Within HSE06, chalcopyrite CuGaS₂ (space group I4̄2d) (+0.75% biaxial strain in the (001) plane) (remark: without LO-TO splitting) is found to have a highest zone-center phonon of 360 cm⁻¹. As measured, unstrained CuGaS2 (chalcopyrite, I-42d) has a highest zone-centre phonon of 372 cm⁻¹ (Raman spectroscopy).